* AsN, two-dimensional (2D) nanosheet: DFT (PBEsol) computed E_gap 1.83 eV
* Mo3WS8, two-dimensional (2D) nanosheet: revPBE computed E_gap 1.64 eV
* Al2Ga2CO4 in #9: HSE06@PBE computed E_gap 4.63 eV
* RuPdGeSi in P21, (100) surface, 14.4 Å film: DFT (PBEsol) computed E_gap 0.00 eV
* c-Na3SbS4 (001), film 14.2 angstroms in thickness: HSE06@PBE computed E_gap 3.13 eV
* Pt2ZnHgSi4 in #164: DFT-LDA computed E_gap 0.00 eV
* Pb5Se4Te in #166: DFT (PBEsol) computed E_gap 0.28 eV
* cotunnite-type BaH2 (001), film 15.5 angstroms in thickness: DFT (PBE) computed E_gap 2.66 eV
* cubic diamond (C): GW (G0W0@PBE) computed E_gap 5.47 eV [experiment: band gap = 5.5 eV (diamond)]
* WSSe in Cm, sheet, 3 layers: r²SCAN+D3(BJ) computed E_gap 1.34 eV [experiment: WSSe (P3m1): optical gap = 1.9 eV (film, 1 layer, 0 K, photoluminescence)]
* NaAgClBr in R3m: DFT (PBEsol) computed E_gap 2.10 eV
* Mo3WGe4Si4 in #107: DFT (PBE) computed E_gap 0.00 eV
* Pb4SnSe5 (010) in #166, film 8.6 angstroms in thickness: LAK computed E_gap 1.14 eV
* Cd2ZnSSe2 in #119: HSE06@PBE computed E_gap 1.70 eV
* Si7GeC3Sn3 in #8: DFT (PBEsol) computed E_gap 0.00 eV
* B2AsBi in P-4m2: DFT (PBEsol) computed E_gap 0.34 eV